{"formula": "ordered Mg0.2Cd0.8Se", "sg": "I-4m2", "case": "under uniaxial strain of +1% in the [110] direction", "xc": "PET-OMAD-S (machine-learned potential)", "elastic strain energy [meV/atom]": 0.213, "stress along the uniaxial loading direction (positive for tension) [GPa]": 0.243}
{"formula": "α-tin monosulfide", "case": "+2.4% (100) biaxial strain, out-of-plane dimension fixed", "xc": "DFT-LDA", "lowest ω_opt(Γ) (< 0 if imaginary) [cm^-1]": 44.66}
{"formula": "AlBNP", "sg": "P-6m2", "case": "sheared by +1.5% between the [1-100] and [11-20] axes", "xc": "HSE06@PBE", "calculated band gap Eg [eV]": 1.32}
{"formula": "sodium plumbite", "sg": "C2/c", "xc": "revPBE", "remark": "doubtful: it includes the strain energy of another functional's geometry", "heat of formation [eV per atom]": -1.08}
{"formula": "Ti4MgO8", "sg": "R-3m", "case": "+1.6% biaxial strain parallel to (0001)", "xc": "MACE-MPA-0 (machine-learned potential)", "elastic strain energy [meV/atom]": 5.576, "⟨σ∥⟩ (tension positive) [GPa]": 4.720}
{"formula": "ordered TlCl0.5I0.5", "case": "2D slab, both in-plane lattice constants changed by +6%", "xc": "DFT (PBE)", "remark": "without LO-TO splitting", "ω_max(Γ) [cm^-1]": 156}
{"formula": "InAgKCsCl6", "sg": "P42/mmc", "xc": "WC", "remark": "doubtful: it includes the strain energy of another functional's geometry", "heat of formation [eV per atom]": -1.40}
{"formula": "niobium pentachloride", "sg": "I4/m", "xc": "DFT (r2SCAN)", "CBM effective mass [m_e]": 1.35}
{"formula": "NbVSe4", "sg": "Cmmm", "xc": "DFT (PBE)", "remark": "not the ground state", "heat of formation [eV per atom]": -0.60}
{"formula": "Sb2Se2Te", "case": "2D slab, both in-plane lattice constants changed by -3%", "xc": "HSE06@PBE", "calculated band gap Eg [eV]": 1.35}
{"formula": "WNbS2Se2", "sg": "Pm", "case": "under uniaxial strain of -1.5% in the [010] direction", "xc": "DFT-LDA", "D(E) averaged from about 0.4 eV below to about 0.4 eV above EF [states/eV per atom]": 0.390}
{"formula": "PdCo3Fe4", "sg": "Im-3m", "xc": "DFT-LDA", "total magnetic moment per atom [μB/atom]": 2.06}
{"formula": "Co2AgPd", "sg": "P-6m2", "case": "-1.6% uniaxial strain along [1-100]", "xc": "MACE-MPA-0 (machine-learned potential)", "cell volume per atom [Å³ per atom]": 14.0}
{"formula": "phenacite-type germanium nitride", "xc": "DFT (PBEsol)", "lowest ω_opt(Γ) (< 0 if imaginary) [cm^-1]": 105.3, "⟨ε∞⟩": 5.122, "static refractive index n(0) averaged over directions": 2.263, "ne − no": 0.028, "expt.": "Ge3N4 (Fd-3m): refractive index 2.4 (Brillouin scattering combined with laser ultrasonics)"}
{"formula": "YLuSi2O7", "sg": "C2", "xc": "DFT (PBEsol)", "remark": "without LO-TO splitting", "ω_max(Γ) [cm^-1]": 1062}
{"formula": "PtSnVSe6", "sg": "P3m1", "case": "under uniaxial strain of +0.5% in the [11-20] direction", "xc": "rev-vdW-DF2", "unit cell dimension a [Å]": 3.718, "c-axis length [Å]": 16.89, "density ρ [g cm⁻³]": 6.860, "average nearest-neighbor distance [Å]": 2.595, "minimum first-shell coordination distance d_min of V [Å]": 2.550, "first-shell V bond distance (max.) [Å]": 2.576}
{"formula": "Li2N3", "sg": "C2/m", "xc": "SCAN", "D(E) averaged from about 0.2 eV below to about 0.2 eV above EF [states/eV per atom]": 0.071}
{"formula": "Sn2Mg4SiGeN8", "sg": "P1", "xc": "HSE06@PBE", "calculated direct gap Eg,dir [eV]": 3.055}
{"formula": "AlAuO2", "sg": "R-3m", "case": "initially C2/m", "xc": "DFT (PBEsol)", "heat of formation [eV per atom]": -1.98}
{"formula": "ordered ZnTe0.75S0.25", "sg": "Cm", "xc": "Stillinger-Weber (force field)", "cell volume per atom [Å³ per atom]": 26.1}
{"formula": "Ti2ZrPb3O9", "sg": "Pmm2", "case": "-1% biaxial strain parallel to (001)", "xc": "HSEsol", "calculated direct gap Eg,dir [eV]": 3.558}
{"formula": "ordered Hf0.5Zr0.5O2", "sg": "Pc", "case": "+0.5% biaxial strain parallel to (010)", "xc": "vdW-DF2", "cell volume per atom [Å³ per atom]": 12.6}
{"formula": "InTaSe2", "sg": "P-6m2", "xc": "DFT (PBE)", "basal-plane ρλ [10⁻¹⁶ Ω m²]": 19.47, "c-axis resistivity scaling figure of merit (ρ0λ) [10⁻¹⁶ Ω m²]": 33.57}
{"formula": "BiSc6Sb", "sg": "P-6m2", "xc": "rSCAN", "remark": "doubtful: it includes the strain energy of another functional's geometry", "heat of formation [eV per atom]": -0.46}
{"formula": "Lu2CdS4", "sg": "Fd-3m", "case": "at the lattice parameters of MgLu2S4", "xc": "DFT (PBEsol)", "average nearest-neighbor distance [Å]": 2.536, "mean Cd-site bond distance (CN = 4) [Å]": 2.495}
{"formula": "niobium disulfide", "case": "2D slab", "xc": "GFN1-xTB (tight binding)", "D(E) averaged from about 0.2 eV below to about 0.2 eV above EF [states/eV per atom]": 1.478}
{"formula": "AgZr2C", "sg": "P63/mmc", "case": "+0.5% biaxial strain parallel to (0001)", "xc": "DFT (PBEsol)", "D(E) averaged from about 0.2 eV below to about 0.2 eV above EF [states/eV per atom]": 0.844, "elastic strain energy [meV/atom]": 0.769, "⟨σ∥⟩ (tension positive) [GPa]": 1.281}
{"formula": "Sn2MgCdCu4S8", "sg": "P-42m", "xc": "PET-OMat-S (machine-learned potential)", "cell volume per atom [Å³ per atom]": 21.4}
{"formula": "NaCdO2", "sg": "P4/mmm", "xc": "SevenNet-0 (machine-learned potential)", "lowest ω_opt(Γ) (< 0 if imaginary) [cm^-1]": 121.6}
{"formula": "Fe2Sc3Si3", "sg": "Cmcm", "case": "sheared by +2.25% between the [100] and [010] axes", "xc": "PET-OMat-S (machine-learned potential)", "elastic strain energy [meV/atom]": 2.254, "stress in shear [GPa]": 2.078}
{"formula": "Zr3TiO6Se2", "sg": "Pm", "case": "at 3 GPa", "xc": "DFT (PBE)", "orientationally averaged effective hole mass (harmonic average) [m_e]": 0.585}
{"formula": "Mo2W2TaC5", "sg": "P3m1", "case": "7% unlike-species pairs, P3m1 ordering", "xc": "rSCAN", "D(E) averaged from about 0.4 eV below to about 0.4 eV above EF [states/eV per atom]": 0.290}